Sr₂NiTeO₆ (space group No. 87) / PBE+U / cell volume per atom: 12.8 Å³/atom [experiment: Sr2NiTeO6 (C2/m): volume 12.34 Å³/atom (diffraction)]
Pb₂ZrTiO₆ (PZT 50/50) (space group No. 38), +1% [100] uniaxial strain / DFT-LDA / cell volume per atom: 13.1 Å³/atom